Calculations on TaVO₅ in P2₁/m, monoclinic (+3.6% equibiaxial strain in (001)) with PET-OMAD-S+D3(BJ) (machine-learned potential) yield a cell volume per atom of 11.9 Å^3/atom. As measured, unstrained TaVO5 (Pnma) has a volume of 16.19 Å³/atom (diffraction).
Calculations on BaMn₂Bi₂ in I4/mmm, tetragonal (fixed BaMn₂Sb₂ cell) with GGA-PBEsol yield a magnetization M of 0.00 μB per atom.
With GGA-PBE, we obtain for EuCaMn₄P₄ in P2/m, monoclinic (+0.8% equibiaxial strain in (001)) a longest Ca–neighbour distance in the first coordination sphere of 2.922 angstrom and a strain component in the direction normal to (001) of -0.454 %.
Calculations on ScCuS2 in P3m1 (-1.6% uniaxial strain along [0001]) with PBEsol0 yield a calculated VBM–CBM gap of 2.54 eV. Measurements on unstrained ScCuS2 (P3m1) find a band gap of 2.05 eV (powder, diffuse reflection spectroscopy).
With rigid-ion Morse (force field), we obtain for ordered Mg₀.₂Zn₀.₈O in Imm2, orthorhombic ([010] axis strained uniaxially by +1.2%) a cell volume per atom of 11.8 Å^3/atom.
With PBE+D2, we obtain for pyrochroite H₂MnO₂ in P3̄m1, trigonal (remark: not the ground state) a maximum site-projected spin moment of 4.204 μB. Experimentally, H2MnO2 (P-3m1) has an ordered moment of 4.95 μB (powder, for Mn, low-temperature magnetic structure determination).
Calculations on B2 NiAl in Pm-3m (-0.75% biaxial strain in the (001) plane) with EAM (force field) yield a strain-induced change in total energy of 0.469 meV per atom and an average in-plane stress (tensile positive) of -0.874 GPa.
With GGA-PBEsol, we obtain for CrSn2 in Fddd (remark: not the ground state) a mean density of states in a window of roughly ±0.4 eV centred on E_F of 0.872 states/eV per atom, a spin polarization near the Fermi level of 22.81 % and a maximum site-projected spin moment of 1.558 μB.
With r²SCAN, we obtain for SrSn₂As₂ in R3̄m, rhombohedral (+1.6% equibiaxial strain in (0001)) a minimum optical phonon frequency ω_min at the Γ point (imaginary modes negative) of 58.08 1/cm.
Calculations on orthorhombic lithium indium diselenide (-1% equibiaxial strain in (010)) with GGA-PBEsol yield a calculated E_g (direct) of 1.665 eV. In experiments on unstrained LiInSe2 (Pna21), the band gap is 2.83 eV (300 K, UV-vis-NIR transmission).
With PET-OMAD-S (machine-learned potential), we obtain for open-framework silicon (Si24) a minimum optical phonon frequency ω_min at the Γ point (imaginary modes negative) of 54.57 1/cm.
With GGA-PBE, we obtain for ZrTaC in P3m1 a calculated density of 10.23 g/cm3, a mean nearest-neighbour distance of 2.235 angstrom, a unit-cell parameter a of 3.203 angstrom, a cell length c of 5.192 angstrom and an average Zr-site bond length (3 nearest neighbors) of 2.308 angstrom.